{"formula": "GeLi2S4Si", "sg": "#42", "xc": "DFT-PBEsol", "vt (polycrystal) [km/s]": 2.682, "θD^el [K]": 330.2}
{"formula": "NiO6Zn5", "sg": "#12", "xc": "DFT-PBEsol", "volume per atom [Å^3/atom]": 9.6}
{"formula": "ordered Mg1.75Zn0.25Sn", "sg": "#215", "xc": "hybrid DFT (HSE06)", "mean density of states in a window of roughly ±0.4 eV centred on EF [states/eV per atom]": 0.096, "VRH shear modulus G [GPa]": 28.89, "VRH-averaged elastic modulus E [GPa]": 71.49, "elastic constant C11 [GPa]": 80.74, "elastic constant C12 [GPa]": 27.70, "elastic constant C44 [GPa]": 30.58}
{"formula": "GaOPS3", "sg": "#1", "case": "under uniaxial strain of +1.2% in the [001] direction", "xc": "DFT (r2SCAN)", "static dielectric constant κ": 7.1}
{"formula": "Ag3LiO2", "sg": "#224", "xc": "DFT-PBEsol", "volume per atom [Å^3/atom]": 14.1, "lab value": "Ag3LiO2 (Ibam): volume 14.10 Å³/atom (diffraction)"}
{"formula": "Hg3Be3Se4Te2", "sg": "P3m1", "xc": "PET-MAD-S 1.6 (machine-learned potential)", "elastic constant C44 [GPa]": 23.16, "Poisson's ratio from the Hill-averaged bulk and shear moduli": 0.314, "longitudinal sound velocity vl (polycrystalline) [km/s]": 3.460, "vt (polycrystal) [km/s]": 1.801, "θD^el [K]": 205.6}
{"formula": "CoHfInNi", "sg": "#119", "xc": "DFT-PBEsol", "volume per atom [Å^3/atom]": 14.7}
{"formula": "AuNiSrZn", "sg": "#160", "xc": "OFR2", "mean density of states in a window of roughly ±0.2 eV centred on EF [states/eV per atom]": 0.440, "average Fermi velocity [10⁵ m/s]": 5.478}
{"formula": "Ge3S3Se2Te", "sg": "#156", "case": "same cell size and shape as Hf3S3Se2Te", "xc": "HSEsol+SOC", "mean density of states in a window of roughly ±0.2 eV centred on EF [states/eV per atom]": 0.280}
{"formula": "CdTe3Zn2", "sg": "#36", "xc": "vdW-DF3-opt1", "calculated band gap [eV]": 0.95}
{"formula": "B2Co2La", "sg": "#139", "xc": "BEEF-vdW", "remark": "without LO-TO splitting", "maximum zone-center phonon frequency (no LO-TO splitting) [cm-1]": 582}
{"formula": "AuClCs3I2K", "sg": "#6", "xc": "DFT-PBEsol", "wavenumber of the lowest-lying optical phonon at the Brillouin zone centre (negative if imaginary) [cm-1]": 21.91, "orientationally averaged electronic relative permittivity εr,∞": 3.068, "directionally averaged long-wavelength refractive index": 1.752}
{"formula": "AsClMg2", "sg": "#123", "xc": "DFT-PBEsol", "formation energy per atom [eV per atom]": -0.95}
{"formula": "Cd2SSe3Zn2", "sg": "#38", "xc": "DFT-PBEsol", "volume per atom [Å^3/atom]": 24.2}
{"formula": "Ca2Ni3Sn", "sg": "R-3m", "xc": "DFT (r2SCAN)", "out-of-plane (c-axis) ρλ product [10⁻¹⁶ Ω m²]": 8.563}
{"formula": "CoGaPdSc", "sg": "#216", "xc": "LAK", "remark": "not the ground state", "net magnetic moment μ [μB per atom]": 0.29}
{"formula": "AuCsH2", "sg": "#166", "xc": "DFT (LDA)", "calculated minimum direct energy gap [eV]": 3.309}
{"formula": "KNaNb2O6", "sg": "#6", "case": "-1.5% equibiaxial strain in (001)", "xc": "hybrid DFT (HSE06)", "calculated minimum direct energy gap [eV]": 4.325}
{"formula": "Al2TaTi", "sg": "#10", "xc": "PET-MAD-S 1.6 (machine-learned potential)", "remark": "doubtful: the cell is unstable against strain in DFT", "VRH shear modulus G [GPa]": 34.28, "VRH-averaged elastic modulus E [GPa]": 95.34, "Poisson's ratio from the Hill-averaged bulk and shear moduli": 0.391, "longitudinal sound velocity vl (polycrystalline) [km/s]": 5.192, "vt (polycrystal) [km/s]": 2.200, "θD^el [K]": 290.4}
{"formula": "Ga2PtRu", "sg": "#123", "xc": "DFT-PBEsol", "wavenumber of the lowest-lying optical phonon at the Brillouin zone centre (negative if imaginary) [cm-1]": 102.2, "300 K lattice-scattering resistivity in the basal plane [uOhm cm]": 14.03, "c-axis resistivity due to electron-phonon scattering at room temperature [uOhm cm]": 13.74, "electron-phonon coupling constant λ": 0.363, "electronic mean free path ℓ at room temperature [nm]": 13.48}
{"formula": "Bi3SbSSeTe4", "sg": "Cm", "xc": "rVV10", "electron effective mass m* [mₑ]": 0.15}
{"formula": "Cs3Po2S2Ta", "sg": "#42", "xc": "hybrid DFT (HSE06)", "calculated minimum direct energy gap [eV]": 2.427}
{"formula": "CaO2PbS", "sg": "#99", "xc": "rMS-RPBEl", "volume per atom [Å^3/atom]": 19.6}
{"formula": "Bi2Ca3", "sg": "#148", "xc": "DFT (r2SCAN)", "crystallographic density Dx [g cm⁻³]": 5.176, "mean nearest-neighbour distance [Å]": 3.187, "length of lattice vector a [Å]": 9.390, "unit-cell parameter c [Å]": 20.35, "mean first-shell distance ⟨R⟩ for the Ca site [Å]": 3.513}
{"formula": "AlCTa2 MAX phase", "sg": "#194", "case": "-2% equibiaxial strain in (11-20)", "xc": "hybrid DFT (HSE06)", "volume per atom [Å^3/atom]": 13.9}
{"formula": "As2BrClSr4", "sg": "#10", "case": "+1% equibiaxial strain in (100)", "xc": "DFT (r2SCAN)", "ΔE vs. the undeformed cell [meV/atom]": 1.353, "⟨σ∥⟩ (tension positive) [GPa]": 0.664}
{"formula": "PdPt", "sg": "#187", "xc": "PET-OMAD-S (machine-learned potential)", "B0 [GPa]": 236}
{"formula": "quaternary Heusler CrFeCoGa", "sg": "F-43m", "xc": "OFR2", "remark": "doubtful: the cells may be in different spin or electronic states, so their differences needn't come from the stated change", "net magnetic moment μ [μB per atom]": 1.73, "lab value": "saturation moment per atom 0.5175 μB (cubic quaternary Heusler, LiMgPdSn type, 8 K, magnetisation isotherm)"}
{"formula": "Ge6O8Si", "sg": "#216", "xc": "optB86b-vdW+U", "electron effective mass m* [mₑ]": 0.56}
{"formula": "Nb2Zn", "sg": "#140", "xc": "BEEF-vdW", "wavenumber of the lowest-lying optical phonon at the Brillouin zone centre (negative if imaginary) [cm-1]": 89.92}
{"formula": "Cs2F3K", "sg": "#139", "xc": "DFT (LDA)", "remark": "doubtful: it relaxed to a cell whose proportions differ from the given one's by over 8%", "volume per atom [Å^3/atom]": 26.7}
{"formula": "V6CN2", "sg": "P-31m", "case": "on the lattice of Ta6CN2", "xc": "hybrid DFT (HSE06)", "calculated band gap [eV]": 0.00}